Computed values

Compound; Symmetry; System; Theory; Theoretical Eg (direct) [eV]; expt.
Ca5ZnO6; P-6m2, #187; biaxially strained by +3% in the (0001) plane, cell otherwise fixed; DFT (r2SCAN); 2.816; -
ordered PbS0.2Te0.8; I4/mmm, #139; -; SCAN; 0.620; -
GaAlO3; Cm, #8; +1.5% biaxial strain parallel to (001); HSE06@PBE; 4.932; GaAlO3 (alloy, R-3c): band gap 6.45 eV (film, XPS energy-loss onset)
AuScSn2O6; Pmm2, #25; at p = 10 GPa; GW (G0W0 from PBE); 1.677; -